Calculated properties

formula  space group  case  method  mean atomic volume [Å³/atom]  experiment
Mo3Cu  Pm-3n  -  r2SCAN  14.6  -
monoclinic Pb4S6SeSn3  Cm  -1% uniaxial strain along [010]  PBEsol  25.0  -
orthorhombic AuLa2Ni2  Cmmm  -0.8% biaxial strain in the (001) plane  r2SCAN  21.2  -
TiNiGe  P-62m  at 5 GPa  PET-OMat-S (machine-learned potential)  13.6  -
CdGeTeO6  P-31c  -  MACE-MPA-0 (machine-learned potential)  12.5  -
α-elemental tin  -  -  PBEsol+SOC  35.1  volume 34.19 Å³/atom (diffraction)
monoclinic Ag5Lu  C2/m  -  PBEsol  18.0  -
cubic PdPtTi6  Pm-3  -  PBEsol  15.5  -